First-principles data

## dellaite (Ca6Si3O11(OH)2)
DFT-r2SCAN results
calculated band gap: 5.27 eV

## monoclinic gallium telluride
DFT-HSE06 results
calculated band gap: 1.72 eV
measured: band gap 1.66 eV (monoclinic layered, photoluminescence)

## ordered Mg0.125Zn0.875O [P3m1]
DFT-r2SCAN results
calculated band gap: 1.54 eV

## Na5Mo2O8(OH)·H2O [P21/m]
DFT-HSE06 results
calculated band gap: 5.14 eV

## tetraarsenic trisulfide (As4S3) [R3m]
r2SCAN+rVV10 results
calculated band gap: 2.02 eV

## Al1 Rh2 W7 [P4/mmm]
DFT-r2SCAN results
calculated band gap: 0.00 eV

## Al2 Ca1 F1 La1 O5 [Pmma]
DFT-r2SCAN results
calculated band gap: 4.63 eV

## In2 S2 Se1 [Fddd]
DFT-HSE06 results
calculated band gap: 1.13 eV